First-principles data

tetragonal KPa<sub>2</sub>O<sub>5</sub>F (space group P4/mmm, no. 123) by r2SCAN => volume 18 A^3/atom
tetragonal Ti<sub>4</sub>NbMn<sub>5</sub> (space group P4/mmm, no. 123) by r2SCAN => volume 14 A^3/atom
monoclinic Ti<sub>4</sub>Au<sub>3</sub>Zn<sub>2</sub> (space group C2/m, no. 12) by r2SCAN => volume 16 A^3/atom
Cs2TlInBr6 (space group P21/c) by r2SCAN+rVV10 => volume 38 A^3/atom
tetragonal Mn<sub>3</sub>Ni (space group P4/mmm, no. 123) by r2SCAN => volume 14 A^3/atom
tetragonal Li<sub>2</sub>O (space group P4<sub>2</sub>/mnm, no. 136) by r2SCAN => volume 9 A^3/atom [observed: Li2O (Fm-3m): volume = 8.26 Å³/atom (diffraction)]
monoclinic Rb<sub>3</sub>Y<sub>2</sub>ScTe<sub>6</sub> (space group C2/m, no. 12) by r2SCAN+rVV10 => volume 36 A^3/atom
orthorhombic Cs<sub>2</sub>SnP<sub>2</sub> (space group Ibam, no. 72) by r2SCAN+rVV10 => volume 37 A^3/atom
monoclinic Na<sub>2</sub>CeMnCl<sub>8</sub> (space group P2/m, no. 10) by r2SCAN+U+rVV10 => volume 26 A^3/atom
Pd3PtIn4 (space group R3) by r2SCAN => volume 18 A^3/atom
Er2Au2Sn (space group P42/mnm) by r2SCAN => volume 23 A^3/atom [observed: volume = 22.39 Å³/atom (diffraction)]
monoclinic SrNiGa (space group C2/m, no. 12) by r2SCAN => volume 22 A^3/atom
monoclinic NiMnTe<sub>2</sub> (space group P2<sub>1</sub>/c, no. 14) by r2SCAN+rVV10 => volume 23 A^3/atom
RbK3Ag2As2 (space group Pm) by r2SCAN+rVV10 => volume 30 A^3/atom
orthorhombic SrPd<sub>5</sub>P<sub>3</sub> (space group Cmcm, no. 63) by r2SCAN => volume 17 A^3/atom
YHfAl (space group P4/nmm) by r2SCAN => volume 25 A^3/atom